{"compound": "scandium aluminum selenide (ScAlSe₃)", "space_group": "No. 6", "method": "r2SCAN+rVV10", "remark": "without LO-TO splitting", "maximum zone-center phonon frequency (no LO-TO splitting) [1/cm]": 409}
{"compound": "K₄HfTe₃Cl₂", "space_group": "No. 11", "method": "r2SCAN+rVV10", "static εr": 10.3}
{"compound": "Li2HgPb", "space_group": "Fm-3m", "method": "r2SCAN+rVV10", "net magnetic moment μ [μB per atom]": 0.00}
{"compound": "Cs₃Nb(O₂)₄", "space_group": "No. 121", "method": "r²SCAN", "volume per atom [A^3/atom]": 19.1}
{"compound": "Rb₆HCl₃", "space_group": "No. 156", "method": "r2SCAN+rVV10", "volume per atom [A^3/atom]": 43.2}
{"compound": "vanadium silicide (V₃Si₂)", "space_group": "No. 127", "method": "PBEsol", "ρ_calc [g/cm3]": 5.42, "total density of states (TDOS) at EF [per eV per atom]": 0.98}
{"compound": "radium strontium antimonide (RaSrSb)", "space_group": "No. 129", "method": "r2SCAN+rVV10", "volume per atom [A^3/atom]": 42.1}
{"compound": "thallium calcium fluoride (TlCaF₃)", "space_group": "No. 62", "method": "r²SCAN", "formation energy [eV/atom]": -3.28}
{"compound": "BaMgHF₃", "space_group": "No. 36", "method": "r2SCAN+rVV10, for one domain at 0 K", "unsigned longitudinal piezoelectric modulus d in the c direction [pC/N]": 10.2}
{"compound": "scheelite-type KTcO₄", "method": "r²SCAN", "volume per atom [A^3/atom]": 16.8, "expt.": "volume = 16.99 Å³/atom (diffraction)"}
{"compound": "yttrium vanadium boride (YVB₄)", "space_group": "No. 65", "method": "r²SCAN", "α_sol (flat surface) [%]": 51, "plasmonic quality factor −ε1/ε2 at 633 nm": 0.00, "reflectance at 633 nm [%]": 47, "luminous transmittance in daylight (10 nm film) [%]": 27}
{"compound": "Cs₂AgSbBr₆ double perovskite", "method": "r2SCAN+rVV10", "me* [m_e]": 0.28}
{"compound": "K2MgZrO4", "space_group": "C2/m", "method": "r²SCAN", "static εr": 15.1}
{"compound": "cesium oxide (Cs₂O₂)", "space_group": "No. 71", "method": "r2SCAN+rVV10", "electron density-of-states effective mass [m_e]": 0.93, "smallest principal value of the conduction-band effective mass tensor [m_e]": 0.55, "maximum directional electron effective mass [m_e]": 0.70, "energy separation to the next conduction band at the CBM [eV]": 1.13, "hole density-of-states effective mass [m_e]": 1.73, "smallest principal effective mass of holes [m_e]": 1.32}
{"compound": "BiPoI", "space_group": "No. 164", "method": "r2SCAN+rVV10", "formation energy [eV/atom]": -0.35}
{"compound": "Mg-Pt-Ga compound Mg₂PtGa", "space_group": "No. 225", "method": "r²SCAN", "hyperbolic window width ΔE [eV]": 0.00, "chroma": 4, "L* value": 94, "redness (a*)": -1, "CIE b*": 4, "lowest principal plasma energy [eV]": 8.40}
{"compound": "yttrium nickel germanide (YNi₂Ge₂)", "space_group": "No. 139", "method": "r²SCAN", "net magnetic moment μ [μB per atom]": 0.00}
{"compound": "CaSn", "space_group": "P4/mmm", "system": "wavelength: 555, thickness: 10", "method": "PBEsol", "lowest principal plasma energy [eV]": 3.11, "plasma frequency anisotropy ωp,mid/ωp,max along the principal axes": 1, "reflectance at 555 nm [%]": 46, "plasmonic quality factor −ε1/ε2 at 555 nm": 0.02, "L* value": 75, "redness (a*)": 7}
{"compound": "nickel oxide (Ni₃O₄)", "space_group": "No. 65", "method": "r²SCAN", "net magnetic moment μ [μB per atom]": 0.00}
{"compound": "ScTeCl", "space_group": "No. 12", "method": "r²SCAN", "electronic part of the relative permittivity (εel)": 6.84}
{"compound": "KPO₃", "space_group": "No. 14", "method": "DD-r2SCANH", "minimum direct energy gap less the fundamental gap with the dielectric-dependent hybrid DD-r²SCANH [eV]": 0.00}
{"compound": "HfSeI", "space_group": "No. 131", "method": "r2SCAN+rVV10", "calculated band gap [eV]": 0.00}
{"compound": "strontium platinum gallium germanide (Sr₂PtGaGe₂)", "space_group": "No. 187", "method": "PBEsol", "ρ_calc [g/cm3]": 6.72, "total density of states (TDOS) at EF [per eV per atom]": 0.30}
{"compound": "Ga4GeSiS4", "space_group": "R3m", "method": "HSE06", "calculated minimum direct energy gap [eV]": 1.32}